We ran LDA on rhombohedral KIO3 [R3m] and found that its volume is 15.9 Å³/atom. In experiments on KIO3 (P1), the volume is 17.76 Å³/atom (diffraction).
We ran vdW-DF2 on alpha-silver orthovanadate and found that its volume is 16.4 Å³/atom. In experiments on it, the volume is 14.58 Å³/atom (100 K, diffraction).
We ran r2SCAN, at 300 K with vibrations on Re2C [P63/mmc] and found that its volume is 11.6 Å³/atom.
We ran HSEsol on Ca2Ge (dicalcium germanide) [Pnma] and found that its volume is 27.3 Å³/atom. Measurements on Ca2Ge (P63mc) find a volume of 31.39 Å³/atom (diffraction).
When CuBaB2O5 [C2] is calculated with revPBE, the volume is 14.2 Å³/atom. Experimentally, it has a volume of 13.04 Å³/atom (diffraction).
We ran r2SCAN+rVV10 on Ba3MgNb2O9 [P-3m1] and found that its volume is 13.6 Å³/atom. Measurements on it find a volume of 13.64 Å³/atom (diffraction).
We ran HSE06+D3 on MoNa3O4Cl [P4/nmm] and found that its volume is 15.8 Å³/atom. When it is measured, the volume is 16.66 Å³/atom (296 K, diffraction).
When Rb4Ge(P2S6)2 [C2/c] is calculated with r2SCANh, the volume is 28.4 Å³/atom. In the lab, Rb4Ge(P2S6)2 (C2/c) shows a volume of 27.35 Å³/atom (293 K, diffraction).
When alpha-BiBO is calculated with RPBE (remark: it relaxed far from the starting structure), the volume is 13.2 Å³/atom. Experiment gives it a volume of 11.13 Å³/atom (diffraction).
When 1T-ZrS2 [P-3m1] is calculated with PBEsol, the volume is 22.4 Å³/atom.
We ran MS2 on wurtz-kesterite SnZnLi2Se4 and found that its volume is 24.7 Å³/atom. In the lab, it shows a volume of 24.45 Å³/atom (296 K, diffraction).
We ran r2SCAN on SnAu2K2S4 [P-1] and found that its volume is 27.6 Å³/atom. In the lab, it shows a volume of 26.85 Å³/atom (diffraction).
We ran PET-OMATPES (a learned potential that was trained on r2SCAN), at its own relaxed structure and not DFT's on VAu2 [Cmcm] (remark: in space group I4/mmm) and found that its volume is 17.4 Å³/atom. As measured, it has a volume of 15.93 Å³/atom (diffraction).
We ran B3LYP on Ca2Fe2O5 (dicalcium ferrite) [Pnma] and found that its volume is 12.7 Å³/atom. Experiment gives Ca2Fe2O5 (Pnma) a volume of 12.40 Å³/atom (diffraction).
When Nb2CAs MAX phase is calculated with revPBE+D3, the volume is 13.8 Å³/atom.
We ran B3LYP on NaSb [P21/c] and found that its volume is 31.3 Å³/atom. Experimentally, NaSb (P21/c) has a volume of 29.80 Å³/atom (diffraction).
We ran PBEsol on monoclinic chromium monosulfide and found that its volume is 12.9 Å³/atom. Experimentally, CrS (P63/mmc) has a volume of 14.81 Å³/atom (diffraction).
When Heusler GaVMn2 is calculated with vdW-DF2, the volume is 13.0 Å³/atom. Experimentally, it has a volume of 14.15 Å³/atom (diffraction).
When L12 Ni3Fe is calculated with revPBE+D3, the volume is 10.7 Å³/atom. When it is measured, the volume is 11.14 Å³/atom (diffraction).
We ran PET-OMat (a learned potential that was trained on PBE), at its own relaxed structure and not DFT's on monoclinic KClO3 [P21/m] and found that its volume is 18.8 Å³/atom. As measured, it has a volume of 17.05 Å³/atom (diffraction).
We ran HSE06+D3 on claudetite I (diarsenic trioxide) and found that its volume is 15.2 Å³/atom. As measured, it has a volume of 16.56 Å³/atom (diffraction).
We ran optB88-vdW on GdB6 (gadolinium hexaboride) [Pm-3m] and found that its volume is 9.9 Å³/atom. When it is measured, the volume is 9.93 Å³/atom (diffraction).
When scacchite (MnCl2) [R-3m] is calculated with r2SCANh, the volume is 24.0 Å³/atom.
When K3Cu3Th2S7 [Cmcm] is calculated with PBE, the volume is 24.2 Å³/atom. Experimentally, K3Cu3Th2S7 (Pbcn) has a volume of 23.32 Å³/atom (273 K, diffraction).